Simulation summary

1. ordered Zr0.5Hf0.5C (P4/mmm, no. 123): r2SCAN bulk resistivity at room temperature 16 uOhm cm
2. Cd2Li5 (R-3m, no. 166): PBEsol bulk resistivity at room temperature 16 uOhm cm
3. B2 RuAl (Pm-3m): PBEsol bulk resistivity at room temperature 7 uOhm cm; vs experiment: resistivity 14.3 μΩ cm (polycrystal, 300 K, van der Pauw)
4. rock-salt titanium carbide, under +1.12% shear between [110] and [001]: PBEsol bulk resistivity at room temperature 12 uOhm cm; vs experiment: unstrained TiC (NaCl type, Fm-3m): resistivity 50 μΩ cm